First-principles data

[DFT-r2SCAN] strontium scandium nickel oxide Sr4Sc2Ni2O9 (Fmmm, No. 69): magnetic moment per atom = 0.00 μB/atom
[DFT-r2SCAN] tantalum vanadium carbide Ta2VC3 (P-3m1, No. 164), -2.4% [0001] uniaxial strain: density of states within about 0.2 eV of the Fermi energy = 0.394 states/eV per atom
[DFT-PBEsol] Ba2InSbS5 (Cmc2_1, No. 36): enthalpy of formation = -1.27 eV/atom
[optB88-vdW] calcium cadmium tin fluoride Ca2CdSnF8 (P4mm, No. 99): hole effective mass mh* harmonically averaged over directions = 4.872 m0
[DFT-PBE] hafnium niobium oxide HfNbO4 (R-3m, No. 166), +3.6% [0001] uniaxial strain: average volume per atom = 10.8 Å³ per atom
[PET-MAD-S 1.6 (machine-learned potential)] gamma-CuTi-type ZrAg: enthalpy of formation = -0.13 eV/atom
[DFT-PBE] thallium manganese cobalt iodide Tl2MnCoI6 (P-3m1, No. 164): magnetic moment per atom = 0.73 μB/atom
[DFT-PBE] elpasolite cesium sodium indium chloride: D_calc = 3.296 g/cm3, average nearest-neighbor distance ⟨dNN⟩ = 2.831 Å, a-axis lattice constant = 10.75 Å, mean distance d_avg of the 6 nearest atoms from the In site = 2.555 Å; vs measured: a = 10.53 Å (cubic double perovskite, 300 K, powder X-ray diffraction refinement)
[MACE-MPA-0 (machine-learned potential)] intermetallic Ru2PtNi (C2/m, No. 12) (remark: without LO-TO splitting): maximum zone-center phonon frequency (no LO-TO splitting) = 175 1/cm
[PET-OMat-S (machine-learned potential)] TaSi7C8 (P3m1): average volume per atom = 11.0 Å³ per atom
[HSE06@PBE] strontium aluminum bismuth oxide Sr2AlBiO6 (Fm-3m, No. 225), under 6 GPa: calculated Eg = 2.33 eV
[DFT-PBEsol] Ag5CdPb2 (Pmm2), on the lattice of Ag5CdSn2: calculated Eg = 0.00 eV